First-principles data

* SiGe2C (P-4m2), +1% uniaxial strain along [100]: PET-MAD-S 1.6 (machine-learned potential) ΔE vs. the undeformed cell 0.759 meV per atom, applied uniaxial stress (σ > 0 for tension) 1.556 GPa
* SrSnTi2Se6 (P4/mmm), at 3 GPa: DFT (PBEsol) calculated energy band gap 0.00 eV
* Sn3Ge5 (P3m1): DFT-LDA N(E) within ~0.2 eV of EF 0.141 states/eV per atom
* CdMgSe2 (P-6m2): rev-vdW-DF2 cell volume per atom 30.1 Å³ per atom
* CdSnO3 (R32), +3% biaxial strain in the (11-20) plane: HSE06@PBE calculated direct band gap 1.576 eV; vs observed: unstrained CdSnO3 (Pnma): band gap 3.0 eV (powder)
* Ga3Al5N8 (P3m1), P3m1 order with 12% unlike pairs: DFT (PBEsol) crystal density 4.383 g cm⁻³, avg. NN distance rNN 1.908 Å, lattice constant a 3.139 Å, c lattice constant 20.25 Å
* MgZnO2 (Cm), +3% uniaxial strain along [001]: DFT (PBE) average electron effective mass 0.26 m₀
* Li2CoGeO4 (P2/m), +2% uniaxial strain along [010]: DFT (PBEsol) net magnetization 0.38 Bohr magnetons per atom
* WMoS4, two-dimensional crystal: DFT (PBE) ionization energy 5.82 eV
* AlBN2 (Pm), +2.4% biaxial strain in the (001) plane, other dimensions held: DFT-LDA average of the two in-plane principal stresses (tension taken as positive) 9.067 GPa
* CuBiH4 (Cmmm), at 4 GPa: optB86b-vdW cell volume per atom 10.6 Å³ per atom
* Hg3PAs (P-6m2): PET-OMAD-S (machine-learned potential) E_form 0.23 eV per atom
* CoNiSi2 (Pmc21), -1.5% biaxial strain in the (010) plane: DFT (PBE) longest Si–X distance (X = first-shell neighbor) 2.580 Å, εzz (z normal to the (010) plane) 1.345 %
* SbNbO4 (Pmn21): SevenNet-0+D3(BJ) (machine-learned potential) (remark: doubtful: it relaxed to a cell whose proportions differ from the given one's by over 8%) E_form -1.97 eV per atom
* BiSbO4 (Cmmm), +1.6% uniaxial strain along [001]: CHGNet 0.3.0 (machine-learned potential) ΔE vs. the undeformed cell 1.785 meV per atom, applied uniaxial stress (σ > 0 for tension) 2.558 GPa
* LaScO3 (P3m1): revPBE orientationally averaged effective hole mass (harmonic average) 2.056 m₀
* RhCoAl2 (P4/mmm): DFT (PBEsol) N(E) within ~0.2 eV of EF 0.365 states/eV per atom, average band velocity magnitude at EF 3.504 10⁵ m/s, spin polarization around the Fermi energy 20.99 %, largest local spin magnetic moment μ_spin 0.227 Bohr magnetons
* tetragonal CaCl2, at 3 GPa: B3LYP calculated direct band gap 7.232 eV; vs observed: CaCl2 (Pnnm) at ambient pressure: band gap 10.5 eV (single crystal, XPS and quantum yield)
* VN (P63/mmc), -3% biaxial strain in the (0001) plane: DFT-LDA cell volume per atom 7.9 Å³ per atom; vs observed: unstrained VN (Fm-3m): volume 8.77 Å³/atom (diffraction)
* Ga3AlPAs3 (Amm2), +1.6% uniaxial strain along [010], other dimensions held: HSE06@PBE calculated direct band gap 1.285 eV
* CoNiGeSi (P21), +3% biaxial strain in the (010) plane, other dimensions held: RPBE N(E) within ~0.2 eV of EF 0.493 states/eV per atom
* PtSnWS6 (P3m1): PET-OMat-S (machine-learned potential) (remark: doubtful: it includes the strain energy of another functional's geometry) E_form -0.35 eV per atom
* α-W: AM05 elastic stiffness c44 154.1 GPa, VRH Poisson's ratio 0.294, longitudinal sound speed in the polycrystalline material 5.319 km/s, polycrystalline transverse sound velocity 2.871 km/s, Debye characteristic temperature from elastic data 381.2 K; vs observed: C44 151 GPa (bcc, single crystal, 298 K), Poisson's ratio 0.28 (bulk), longitudinal speed of sound 5.22 km/s (polycrystal, 295 K), transverse speed of sound 2.89 km/s (polycrystal, 295 K), Debye temperature 400 K (calorimetric, low-temperature limit)
* Ba2LaTaO6 (R-3): r2SCAN+rVV10 (remark: without LO-TO splitting) highest-frequency Γ mode without LO–TO splitting 793 1/cm